Benchmark for Cu5V2O10 (P21/c)

Density
- calculated, r²SCAN: 4.83 g/cm³
- calculated, r2SCAN+U+rVV10: 5.02 g/cm³
- calculated, r2SCANh: 4.87 g/cm³
- calculated, r2SCAN+U: 4.88 g/cm³
- expt.: 5 g/cm³ (stoiberite, synthetic, specific gravity)
- expt.: 4.96 g/cm³ (stoiberite, calculated from X-ray cell)

Volume
- calculated, r2SCAN+U: 11.6 Å³/atom
- calculated, r²SCAN: 11.71 Å³/atom
- calculated, r2SCAN+U+rVV10: 11.27 Å³/atom
- calculated, r2SCANh: 11.63 Å³/atom
- expt.: 11.50 Å³/atom (diffraction)